* Fe2BaSe3 in Pnma, No. 62: LAK average volume per atom 27.0 Å3/atom; vs measured: volume 24.50 Å³/atom (5 K, diffraction)
* ZnErCsSe3 in Cmcm, No. 63: r2SCAN average volume per atom 30.0 Å3/atom; vs measured: volume 29.45 Å³/atom (153 K, diffraction)
* In2Te3 in Imm2: r2SCAN0 average volume per atom 36.8 Å3/atom; vs measured: In2Te3 (F-43m): volume 35.18 Å³/atom (diffraction)
* chalcopyrite AgAlSe2 in I-42d: r2SCAN-L average volume per atom 24.8 Å3/atom; vs measured: volume 23.83 Å³/atom (diffraction)
* green phase CuY2BaO5: r2SCAN+D4 average volume per atom 13.6 Å3/atom; vs measured: volume 13.66 Å³/atom (diffraction)
* Yb in Fm-3m, No. 225: vdW-DF3-opt2 average volume per atom 32.9 Å3/atom; vs measured: Yb (P63/mmc): volume 41.63 Å³/atom (diffraction)
* tetragonal ADA (NH6AsO4): PBEsol average volume per atom 9.5 Å3/atom; vs measured: volume 9.53 Å³/atom (diffraction)
* Al2Li3 in R-3m, No. 166: PBE0 average volume per atom 16.1 Å3/atom
* Ga3Rh in P42/mnm, No. 136: HSE06+D3 average volume per atom 16.6 Å3/atom; vs measured: Ga3Rh (Cmc21): volume 15.56 Å³/atom (diffraction)
* YNaTe4O10 in P42/nbc, No. 133: PBE+D3 average volume per atom 16.9 Å3/atom; vs measured: volume 16.82 Å³/atom (298 K, diffraction)
* Rh3Th in Pm-3m, No. 221: HSE06+D3 average volume per atom 16.3 Å3/atom; vs measured: volume 17.82 Å³/atom (diffraction)
* Cu2PbO2 in C2/c, No. 15: PBE average volume per atom 15.8 Å3/atom; vs measured: volume 15.08 Å³/atom (diffraction)
* KH in Fm-3m, No. 225: optB88-vdW average volume per atom 22.0 Å3/atom; vs measured: volume 23.15 Å³/atom (diffraction)
* Nowotny–Juza ZnLiN: BEEF-vdW average volume per atom 10.1 Å3/atom; vs measured: volume 9.67 Å³/atom (diffraction)
* yellow-phase SnCsI3 in Pnma, No. 62: revPBE average volume per atom 52.3 Å3/atom; vs measured: volume 43.59 Å³/atom (300 K, diffraction)
* AgVO8I2 in Pccn, No. 56: HSE06+D3 average volume per atom 13.6 Å3/atom
* orthorhombic I in Cmce: PBE0 average volume per atom 49.0 Å3/atom; vs measured: volume 41.15 Å³/atom (100 K, diffraction)
* InRbS2 in C2/c, No. 15: BEEF-vdW average volume per atom 31.7 Å3/atom; vs measured: volume 29.33 Å³/atom (diffraction)
* α-Na3PS4: BLYP average volume per atom 23.4 Å3/atom; vs measured: volume 21.44 Å³/atom (300 K, diffraction)
* U3Si in I4/mcm, No. 140: r2SCAN+D3 average volume per atom 18.7 Å3/atom; vs measured: volume 19.77 Å³/atom (diffraction)
* α-MoSi2: PBEsol average volume per atom 13.3 Å3/atom; vs measured: volume 13.42 Å³/atom (diffraction)
* VLaI5O16 in P21/c, No. 14: B3LYP average volume per atom 16.5 Å3/atom; vs measured: volume 15.52 Å³/atom (293 K, diffraction)
* YGa2 in P6/mmm: MACE-MPA-0 (a learned potential that was trained on PBE), at its own relaxed structure and not DFT's average volume per atom 21.2 Å3/atom; vs measured: volume 21.10 Å³/atom (diffraction)
* rock-salt CrN in Fm-3m, No. 225: optB88-vdW average volume per atom 8.8 Å3/atom; vs measured: volume 8.92 Å³/atom (diffraction)